formula	space group	case	method	remark	result	measured
orthorhombic copper metagermanate	No. 51	B at the Ge position, 1 in 8	HSE06+D3(BJ)	not the ground state	theoretical largest eigenvalue gap in the neighborhood of the Fermi level 2.631 eV; theoretical HOMO-LUMO energy gap ΔEHL 0.000 eV; cell spin magnetic moment 7 μ_B; highest spin magnetic moment among all atomic sites 0.750 μ_B	undoped CuGeO3 (Pmma): optical gap = 3.5 eV (roughly, at an unstated temperature, from the absorption edge)
InAl4PAs4	Cm	-	DFT-HSE06	-	theoretical largest eigenvalue gap in the neighborhood of the Fermi level 1.975 eV; theoretical HOMO-LUMO energy gap ΔEHL 1.975 eV	-